DFT results

PBE+U gives vanadium iridium oxide (VIr2O6) (P4_2/mnm, tetragonal) a lattice parameter a of 4.543 Å and a lattice parameter c of 9.409 Å.
When Ni3Sn (Fm-3m) is measured, a = 5.98 Å (diffraction). GGA-PBEsol predicts that D03 Ni3Sn has a lattice parameter a of 5.845 Å, a ρ of 9.806 g/cm3 and an avg. NN distance rNN of 2.531 Å.
GGA-PBEsol predicts that ordered ZnS0.6Se0.4 (R3m, rhombohedral) has a lattice parameter a of 3.862 Å, a lattice parameter c of 47.46 Å, a ρ of 4.722 g/cm3 and an avg. NN distance rNN of 2.340 Å.
PBE+U predicts that iron nickel vanadium oxide (FeNiV2O8) (C2/m, monoclinic) has a lattice parameter a of 9.485 Å, a lattice parameter b of 8.652 Å, a lattice parameter c of 7.613 Å and a cell angle beta (conventional cell) of 113.5 degrees.
In the lab, TiSi (orthorhombic, Pnma) shows a density of 4.34 g/cm³ (printed as specific gravity). GGA-PBEsol predicts that TiSi (Cmmm) has a lattice parameter a of 3.622 Å, a lattice parameter b of 4.107 Å, a lattice parameter c of 3.792 Å, a ρ of 4.473 g/cm3, an avg. NN distance rNN of 2.622 Å and a minimum distance from Si to its nearest neighbors of 2.622 Å.
In experiments on PtCoO2 (R-3m), a = 2.823, c = 17.808 Å (delafossite, hexagonal setting, powder XRD). GGA-PBEsol predicts that PtCoO2 delafossite has a lattice parameter a of 2.807 Å, a lattice parameter c of 17.73 Å, a ρ of 11.77 g/cm3 and an avg. NN distance rNN of 1.912 Å.
GGA-PBEsol gives niobium vanadium nitride (Nb4VN5) (I4/mmm, tetragonal) a lattice parameter a of 3.056 Å, a lattice parameter c of 21.78 Å, a ρ of 8.042 g/cm3 and an avg. NN distance rNN of 2.125 Å.
GGA-PBEsol gives nickel tin antimonide (Ni3Sn2Sb2) (Cm, monoclinic) (biaxially strained by -0.8% in the (001) plane) a lattice parameter a of 12.02 Å, a lattice parameter b of 3.999 Å, a lattice parameter c of 5.282 Å, a ρ of 8.846 g/cm3, an avg. NN distance rNN of 2.557 Å and a minimum distance from Ni to its nearest neighbors of 2.488 Å.
GGA-PBEsol predicts that 2H-Si0.5Ge0.5 (uniaxial strain ε = -1.2% along [11-20]) has a lattice parameter a of 3.910 Å, a lattice parameter c of 6.472 Å, a ρ of 3.933 g/cm3, an avg. NN distance rNN of 2.391 Å, a minimum distance from Si to its nearest neighbors of 2.391 Å and a distance from Si to its farthest first-shell neighbor of 2.416 Å.
r²SCAN predicts that TaTi2Al6 intermetallic (C222, orthorhombic) has a lattice parameter a of 5.025 Å, a lattice parameter b of 8.539 Å, a lattice parameter c of 6.965 Å, a ρ of 4.873 g/cm3 and an avg. NN distance rNN of 2.707 Å.
GGA-PBEsol gives LiCu3Al4O8 (C2) (-1% biaxial strain in the (010) plane) a lattice parameter a of 7.374 Å, a lattice parameter b of 7.653 Å, a lattice parameter c of 6.330 Å, a ρ of 4.030 g/cm3, an avg. NN distance rNN of 1.799 Å and a minimum distance from Cu to its nearest neighbors of 1.888 Å.
PBE+D3(BJ) predicts that PtSeTe (P3m1, trigonal) (under an applied pressure of 2 GPa) has a lattice parameter a of 3.905 Å, a lattice parameter c of 4.820 Å, a ρ of 10.48 g/cm3 and an avg. NN distance rNN of 2.600 Å.
GGA-PBE gives lanthanum manganese silicide (La3Mn4Si6) (P-3m1, trigonal) a lattice parameter a of 4.014 Å and a lattice parameter c of 18.60 Å.
GGA-PBEsol gives InGa2Al3N6 (P3m1) a lattice parameter a of 3.199 Å, a lattice parameter c of 15.64 Å, a ρ of 5.022 g/cm3, an avg. NN distance rNN of 1.926 Å, a minimum distance from N to its nearest neighbors of 1.873 Å and a distance from N to its farthest first-shell neighbor of 2.175 Å.
When ZrMo2 (Fd-3m) is measured, a = 7.589 Å and the density is 8605 kg/m³ (C15 Laves, polycrystal, theoretical density from lattice constant, XRD). r²SCAN predicts that C15 ZrMo2 has a lattice parameter a of 7.597 Å, a ρ of 8.577 g/cm3, an avg. NN distance rNN of 2.841 Å, a minimum distance from Zr to its nearest neighbors of 3.150 Å and a distance from Zr to its farthest first-shell neighbor of 3.290 Å.
GGA-PBE gives Mo2RuCoSi2 (Pmmm) (+1.2% biaxial strain in the (001) plane) a lattice parameter a of 3.888 Å, a lattice parameter b of 4.170 Å, a lattice parameter c of 5.786 Å, a ρ of 7.223 g/cm3, an avg. NN distance rNN of 2.437 Å and a minimum distance from Si to its nearest neighbors of 2.395 Å.
GGA-PBE predicts that Ti4ZnPbC2 (P-6m2) (-2% uniaxial strain along [11-20]) has a lattice parameter a of 3.144 Å, a lattice parameter c of 13.90 Å, a ρ of 6.896 g/cm3, an avg. NN distance rNN of 2.328 Å, a minimum distance from Ti to its nearest neighbors of 2.113 Å and a distance from Ti to its farthest first-shell neighbor of 2.144 Å.
As measured, GaAs (F-43m) has a = 5.653 Å (cubic zinc blende, XRD peak at bulk reference position) and a density of 5.3 g/cm³ (cubic, single crystal). GGA-PBE predicts that zinc-blende GaAs (F-43m) has a lattice parameter a of 5.746 Å, a ρ of 5.065 g/cm3, an avg. NN distance rNN of 2.488 Å and a shortest Ga nearest-neighbor distance of 2.488 Å.
GGA-PBEsol gives Te2MoO9 (P-3m1, trigonal) (under an applied pressure of 6 GPa) a lattice parameter a of 5.299 Å, a lattice parameter c of 6.490 Å, a ρ of 5.209 g/cm3, an avg. NN distance rNN of 1.870 Å, a minimum distance from O to its nearest neighbors of 1.867 Å and a distance from O to its farthest first-shell neighbor of 1.880 Å.
GGA-PBE predicts that Li2BiSbO6 (P4/m, tetragonal) (under an applied pressure of 6 GPa) has a lattice parameter a of 5.447 Å, a lattice parameter c of 4.007 Å, a ρ of 6.154 g/cm3, an avg. NN distance rNN of 2.064 Å, a minimum distance from Li to its nearest neighbors of 2.361 Å and a distance from Li to its farthest first-shell neighbor of 2.361 Å.
GGA-PBE predicts that strontium bismuth niobium oxide (Sr2BiNbO6) (P4/mmm, tetragonal) (under an applied pressure of 10 GPa) has a lattice parameter a of 4.176 Å, a lattice parameter c of 8.293 Å, a ρ of 6.579 g/cm3, an avg. NN distance rNN of 2.196 Å, a minimum distance from Sr to its nearest neighbors of 2.907 Å and a distance from Sr to its farthest first-shell neighbor of 2.978 Å.
GGA-PBE predicts that a 2D form of ordered W0.5Mo0.5S1.5Se0.5 has a lattice parameter a of 3.221 Å, a lattice parameter b of 5.571 Å, an avg. NN distance rNN of 2.433 Å and a separation of the outermost nuclei along the surface normal of 3.291 Å.
GGA-PBEsol gives a 2D form of Al2BN3 a lattice parameter a of 5.046 Å, an avg. NN distance rNN of 1.578 Å, a separation of the outermost nuclei along the surface normal of 0.000 Å, a minimum distance from B to its nearest neighbors of 1.467 Å and a distance from B to its farthest first-shell neighbor of 1.467 Å.
DFT-LDA predicts that lanthanum iron aluminum oxide (La2FeAlO6) (Fm-3m, cubic) has a lattice parameter a of 7.478 Å, a ρ of 7.253 g/cm3 and an avg. NN distance rNN of 2.019 Å.